| compound | symmetry | case | experiment | method | remark | result |
|---|---|---|---|---|---|---|
| GaInSb<sub>2</sub> | P3m1 | - | - | PBE | - | N(E) within ~0.4 eV of E<sub>F</sub> 0.051 states/eV per atom |
| Pt3Ni3Ge2Si | Pm | - | - | PBE | - | N(E) within ~0.4 eV of E<sub>F</sub> 0.303 states/eV per atom |
| Ag<sub>5</sub>HgSn<sub>2</sub> | Pm | - | - | BLYP | doubtful: it relaxed to a cell whose proportions differ from the given one's by over 8% | N(E) within ~0.4 eV of E<sub>F</sub> 0.334 states/eV per atom |
| Au<sub>4</sub>PbBi | I-4m2 | Sb-for-Bi substitution, under -0.8% of biaxial strain in the (001) plane, 1 in 4 | - | LDA | - | N(E) within ~0.4 eV of E<sub>F</sub> 0.327 states/eV per atom |
| NbMoB<sub>4</sub> | Pmmm | neutral Nb antisite on the Mo site, 24-atom cell | - | LDA | - | N(E) within ~0.4 eV of E<sub>F</sub> 0.390 states/eV per atom |
| TaMoC2 | P-6m2 | Nb substituting for Ta, 25% Nb | - | r²SCAN | - | N(E) within ~0.4 eV of E<sub>F</sub> 0.500 states/eV per atom |
| W<sub>3</sub>GeSi<sub>5</sub> | Fmm2 | neutral W vacancy (next to 3 Ge and 7 Si), 27-atom cell | - | PBE | - | N(E) within ~0.4 eV of E<sub>F</sub> 0.185 states/eV per atom |
| TaNbC<sub>2</sub> | Pmma | Sn-for-Nb substitution, 1 in 8 | - | PBE | - | N(E) within ~0.4 eV of E<sub>F</sub> 0.380 states/eV per atom |
| Ir3Ge7-type Mo<sub>3</sub>Sb<sub>7</sub> | - | P-for-Sb substitution (7-fold site), 1 in 28 | - | PBEsol | doubtful | N(E) within ~0.4 eV of E<sub>F</sub> 0.687 states/eV per atom |
| Se | Cmmm | - | - | r2SCAN+rVV10 | - | N(E) within ~0.4 eV of E<sub>F</sub> 0.525 states/eV per atom |
| TaNbCo<sub>6</sub> | P-6m2 | neutral interstitial H, 24-atom cell | - | PBEsol | - | N(E) within ~0.4 eV of E<sub>F</sub> 0.994 states/eV per atom |
| MoSiC<sub>2</sub> | P6<sub>3</sub>mc | Nb-for-Mo substitution, 12.5% Nb | - | LDA | - | N(E) within ~0.4 eV of E<sub>F</sub> 0.428 states/eV per atom |
| alpha-Sn | Fd-3m | As substituting for Sn, 1 in 32 | - | PBEsol | doubtful | N(E) within ~0.4 eV of E<sub>F</sub> 0.141 states/eV per atom |
| Ag2Zn | I4/mmm | Au substituting for Zn, 1 in 9 | - | PBE | - | N(E) within ~0.4 eV of E<sub>F</sub> 0.266 states/eV per atom |
| Pd<sub>4</sub>Sb<sub>4</sub>Te<sub>3</sub>Se | R3 | - | - | r²SCAN | - | N(E) within ~0.4 eV of E<sub>F</sub> 0.413 states/eV per atom; ΔE<sub>mix</sub> vs. P213 PdSbSe and P213 PdSbTe 8.656 meV atom⁻¹ |
| CaAu<sub>5</sub> | F-43m | neutral Ca vacancy, 24-atom cell | - | r²SCAN | - | N(E) within ~0.4 eV of E<sub>F</sub> 0.219 states/eV per atom |
| alpha-Zr (11-20) | P6<sub>3</sub>/mmc | 8.0 Å film | - | PBEsol+SOC | - | N(E) within ~0.4 eV of E<sub>F</sub> 1.454 states/eV per atom |
| Hf<sub>2</sub>PdAl<sub>3</sub> | R-3m | - | - | PBEsol | - | N(E) within ~0.4 eV of E<sub>F</sub> 0.793 states/eV per atom |
| Si<sub>4</sub>GeC<sub>3</sub> | P-43m | neutral Si antisite on the Ge site, 32-atom cell | - | PBEsol | doubtful | N(E) within ~0.4 eV of E<sub>F</sub> 0.117 states/eV per atom |
| Ag2As2S3Se3 | Cm | - | - | PBE | - | N(E) within ~0.4 eV of E<sub>F</sub> 0.277 states/eV per atom |
| CoNi<sub>3</sub>Si<sub>8</sub> | Pmmm | Sb-for-Si substitution (next to 1 Co and 3 Ni), 1 in 16 | - | r²SCAN | - | N(E) within ~0.4 eV of E<sub>F</sub> 0.233 states/eV per atom |
| CuC2N2S2 | - | Li substituting for Cu in a sheet, 1 in 5 | - | RPBE | - | N(E) within ~0.4 eV of E<sub>F</sub> 0.296 states/eV per atom |
| NbMo<sub>2</sub> | P-3m1 | Ta-for-Nb substitution, 11.1% Ta | - | revTPSS | - | N(E) within ~0.4 eV of E<sub>F</sub> 0.551 states/eV per atom |
| Fe3Sn | P63/mmc | - | ordered moment = 2.27 μB (D0_19, for Fe, 77 K) | r2SCAN+rVV10 | - | N(E) within ~0.4 eV of E<sub>F</sub> 0.511 states/eV per atom; spin polarization ratio near the Fermi energy -24.76 %; largest atomic spin magnetic moment 2.624 μ_B |
| ZrTi7N4 | Amm2 | - | - | r2SCAN+SOC | - | N(E) within ~0.4 eV of E<sub>F</sub> 0.479 states/eV per atom |
| Y2Ru2O7 | Fd-3m | - | ordered moment = 1.36 μB (cubic pyrochlore, for Ru, neutron powder diffraction) | PW91 | - | N(E) within ~0.4 eV of E<sub>F</sub> 0.646 states/eV per atom; spin polarization ratio near the Fermi energy -17.43 %; largest atomic spin magnetic moment 0.310 μ_B |
| NaPt<sub>3</sub>B | P6/mmm | neutral Na vacancy (14-fold site), 30-atom cell | - | r²SCAN | - | N(E) within ~0.4 eV of E<sub>F</sub> 0.281 states/eV per atom |
| SrRuO<sub>3</sub> | Cmcm | neutral Ru vacancy, 30-atom cell | - | PBE | - | N(E) within ~0.4 eV of E<sub>F</sub> 0.733 states/eV per atom |
| W3Mo2 | I4/mmm | Ta substituting for Mo, 1 in 10 | - | PBEsol | - | N(E) within ~0.4 eV of E<sub>F</sub> 0.487 states/eV per atom |
| Y<sub>3</sub>Au<sub>2</sub> | P4/mbm | - | - | r²SCAN | - | N(E) within ~0.4 eV of E<sub>F</sub> 1.031 states/eV per atom |
| MgAl<sub>3</sub>B<sub>8</sub> | Pmmm | neutral B vacancy (site 3 of 3), 48-atom cell | - | r²SCAN | - | N(E) within ~0.4 eV of E<sub>F</sub> 0.142 states/eV per atom |
| AlIn | P4/mmm | - | - | LDA | - | N(E) within ~0.4 eV of E<sub>F</sub> 0.396 states/eV per atom; mixing enthalpy (reference states: In and Al, both in space group I4/mmm) 164.0 meV atom⁻¹ |